NiCoRu2(110) surface (space group Pmmm, #47), slab thickness = 6.3 Å; GGA-PBEsol; work function 5.15 eV
PdAg2O2(010) surface (space group Immm, #71), slab thickness = 4.6 Å; GGA-PBEsol; work function 4.96 eV
C54 titanium digermanide(001) surface, slab thickness = 6.6 Å; GGA-PBE; work function 3.97 eV
TaNbC (space group P3m1), (11-20) surface, 6.2 Å film; GGA-PBE; work function 2.95 eV
CuFe(110) surface (space group P4/mmm, #123), slab thickness = 7.0 Å; RPBE; work function 4.31 eV
WNb(100) surface (space group Cmmm, #65), slab thickness = 11.2 Å; GGA-PBE; work function 3.91 eV
Ni2GeSi(001) surface (space group P21/m, #11), slab thickness = 11.5 Å; r2SCAN meta-GGA; work function 4.57 eV
3R-NbSe2 (space group R3m), sheet, 1 layer; PBE+D3(BJ); work function 5.50 eV [observed: NbSe2 (P63/mmc): work function = 5.9 eV]
platinum digermanide, (100)-cut slab, thickness t ≈ 12 Å; rev-vdW-DF2; work function 4.90 eV
Pb3SSe2(001) surface (space group Immm, #71), slab thickness = 19.6 Å; PBE+SOC; work function 4.57 eV
NbTaHf2C4(110) surface (space group P4/mmm, #123), slab thickness = 6.8 Å; RPBE; work function 2.98 eV
Sn (space group P63/mmc), (0001) surface, 22.6 Å film, hydrogen-capped; GGA-PBEsol; work function 4.47 eV